{"formula": "Cr", "sg": "Pm-3n", "xc": "r2SCAN", "volume [Å³ per atom]": 11.5, "measured": "Cr (Im-3m): volume = 11.99 Å³/atom (diffraction)"}
{"formula": "1T-HfSe2", "sg": "P-3m1", "xc": "PET-OMat-S+D3(BJ) (machine-learned potential)", "volume [Å³ per atom]": 24.3}
{"formula": "tetragonal MnCu2Ba2O2Se2", "sg": "I4/mmm", "xc": "r2SCAN", "volume [Å³ per atom]": 18.8}
{"formula": "monoclinic Cd2Ca3As4", "sg": "C2/m", "xc": "r2SCAN", "volume [Å³ per atom]": 24.2}
{"formula": "cubic Be2Si", "sg": "Fm-3m", "xc": "r2SCAN", "volume [Å³ per atom]": 12.3}
{"formula": "TaMo5", "sg": "Cmmm", "case": "at 15 GPa", "xc": "PBEsol", "volume [Å³ per atom]": 14.9}
{"formula": "cubic RuTa2Ti", "sg": "F-43m", "case": "pressure: 9 GPa", "xc": "PET-OMat-S (machine-learned potential)", "volume [Å³ per atom]": 15.7}
{"formula": "tetragonal ordered MgSn0.5Si0.5P2", "sg": "I-4", "xc": "rVV10", "volume [Å³ per atom]": 23.4}
{"formula": "rhombohedral ordered SnS0.5Se0.25Te0.25", "sg": "R3m", "xc": "MACE-MPA-0 (machine-learned potential)", "volume [Å³ per atom]": 27.5}
{"formula": "PbCl4", "sg": "C2/c", "case": "at 4.5 GPa", "xc": "rVV10", "volume [Å³ per atom]": 24.3, "measured": "PbCl4 (C2/c) at ambient pressure: volume = 30.40 Å³/atom (150 K, diffraction)"}
{"formula": "monoclinic ordered MgScMo0.5W0.5O4", "sg": "C2/m", "case": "ε_[010] = +1.5%, uniaxial", "xc": "r2SCAN", "remark": "not the ground state", "volume [Å³ per atom]": 11.7}
{"formula": "CsH2As", "sg": "Amm2", "xc": "PBEsol", "volume [Å³ per atom]": 22.1}
{"formula": "monoclinic ordered Cd0.25Hg0.75SnS", "sg": "Cm", "xc": "PBEsol", "volume [Å³ per atom]": 25.3}
{"formula": "tetragonal ZnRh2Hf", "sg": "P4/mmm", "xc": "r2SCAN+SOC", "volume [Å³ per atom]": 15.0}
{"formula": "tetragonal ordered NaIn0.5Al0.5S2", "sg": "I-4", "xc": "r2SCAN", "volume [Å³ per atom]": 24.4}
{"formula": "Pt5Ni", "sg": "P4/mmm", "xc": "EAM (force field)", "volume [Å³ per atom]": 14.2}
{"formula": "rhombohedral Sn2ScLiO6", "sg": "R3", "case": "ε_[0001] = +1.2%, uniaxial", "xc": "rigid-ion Morse (force field)", "volume [Å³ per atom]": 11.6}
{"formula": "rhombohedral Sn2Ge5Pb", "sg": "R3m", "xc": "PET-MAD-S 1.6 (machine-learned potential)", "volume [Å³ per atom]": 28.4}
{"formula": "cubic GaRhRuSc", "sg": "F-43m", "xc": "r2SCAN", "volume [Å³ per atom]": 14.8}
{"formula": "tetragonal Cu4ZrMg2Ge", "sg": "P4/mmm", "xc": "r2SCAN", "volume [Å³ per atom]": 15.3}
{"formula": "hexagonal ordered Sc1.5Ga0.5YN3", "sg": "P-6m2", "xc": "PET-MAD-S 1.6+D3(BJ) (machine-learned potential)", "volume [Å³ per atom]": 14.2}
{"formula": "rhombohedral aluminum oxide", "sg": "R-3", "xc": "PBEsol", "volume [Å³ per atom]": 9.0, "measured": "Al2O3 (R-3c): volume = 8.50 Å³/atom (diffraction)"}
{"formula": "triclinic Sn2PbZnP3Sb", "sg": "P1", "case": "+1% biaxial strain parallel to (100)", "xc": "LDA", "volume [Å³ per atom]": 25.9}
{"formula": "orthorhombic Ga4NAs3", "sg": "Amm2", "xc": "HSE06", "volume [Å³ per atom]": 19.7}
{"formula": "tetragonal Al2SbBi", "sg": "I-42d", "xc": "PBEsol", "volume [Å³ per atom]": 30.6}
{"formula": "tetragonal CuFr5O2Se", "sg": "P4/mmm", "xc": "PBEsol", "volume [Å³ per atom]": 37.0}
{"formula": "orthorhombic GaTi2Ge3", "sg": "Amm2", "xc": "PET-OMAD-S (machine-learned potential)", "volume [Å³ per atom]": 15.5}
{"formula": "tetragonal InCd2AgS4", "sg": "I-42m", "xc": "PBEsol", "volume [Å³ per atom]": 24.3}
{"formula": "Al2BP3", "sg": "Imm2", "xc": "SOGGA11", "volume [Å³ per atom]": 17.1}
{"formula": "CrB-type SrSi", "sg": "Cmcm", "xc": "BEEF-vdW", "volume [Å³ per atom]": 27.7, "measured": "volume = 27.64 Å³/atom (diffraction)"}
{"formula": "rhombohedral Te2Se", "sg": "R3m", "case": "-2% biaxial strain parallel to (0001)", "xc": "LDA", "volume [Å³ per atom]": 28.7}
{"formula": "tetragonal GaCaSr", "sg": "P4/nmm", "xc": "HSE06", "volume [Å³ per atom]": 34.7}